Formula & Symmetry & Method & Incompressibility [GPa] & lab value \\
\hline
SrLa22ThOTe47 & P1 & r²SCAN & 47 & - \\
Ti4TaC4 & I4/m & r²SCAN & 227 & - \\
SrCa2SnTe4 & Fmm2 & r²SCAN & 34 & - \\
wurtzite GaN & - & r²SCAN & 197 & bulk modulus = 210 GPa (isotropic average of measured elastic constants) \\
Ca2BiScO6 & P21/c & r²SCAN & 146 & - \\
Co3SeS & R3 & r²SCAN & 72 & - \\
WPt & P2/m & GGA-PBEsol & 309 & - \\
Bi3Se2S2 & C2/m & r2SCAN+rVV10 & 38 & - \\